According to r²SCAN, InSb2S4I in C2/m has a formation enthalpy of -0.44 eV atom⁻¹.
At the r²SCAN level, Sc$_3$Ir$_4$Ga$_8$ in Fm$\bar{3}$m shows a magnetic moment of 0.00 μB/atom.
At the G0W0 with spin-orbit coupling level, SiBr$_2$Cl in C2/m shows a computed energy gap of 7.23 eV.
According to r²SCAN, Ti$_3$Pd$_{12}$Cd in P4/mmm has a formation enthalpy of -0.59 eV atom⁻¹.
At the r²SCAN level, MgCoGa$_2$ in Cmcm shows an incompressibility of 92 GPa.
At the HSE level, Lu$_2$SiO$_5$ in C2/c (remark: without LO-TO splitting) shows an ω$_{max}$(Γ) of 984 cm-1.
At the r2SCAN+rVV10 level, Sc$_2$InSe in P6$_3$/mmc shows a crystallographic density D$_x$ of 5.29 g/cm³, an energy above the lowest-energy combination of other phases of 68 meV atom⁻¹, a cohesive energy E$_c$ of 4.60 eV atom⁻¹ and a density of states at the Fermi level of 0.60 per eV per atom.
According to r²SCAN, Mn$_3$CoB$_4$ in Pm has a crystallographic density D$_x$ of 6.79 g/cm³, an energy above the lowest-energy combination of other phases of 38 meV atom⁻¹, a cohesive energy E$_c$ of 5.28 eV atom⁻¹ and a density of states at the Fermi level of 0.32 per eV per atom.
At the r²SCAN level, TlCu$_3$S$_3$ in Pm$\bar{3}$n shows a magnetic moment of 0.00 μB/atom.
At the r2SCAN+rVV10 level, a (11$\bar{2}$0)-oriented surface of ZnMoN$_2$ in P6$_3$mc shows a γ$_{surf}$ of 2.82 J/m².
According to GGA-PBEsol, NaCl-type ScS has a computed energy gap of 0.00 eV. As measured, it has a band gap of 0 eV (a metal, no gap).
At the r2SCAN+rVV10 level, Tb$_4$Se$_3$ in R$\bar{3}$m shows a G of 37 GPa and an elastic modulus (E) of 95 GPa.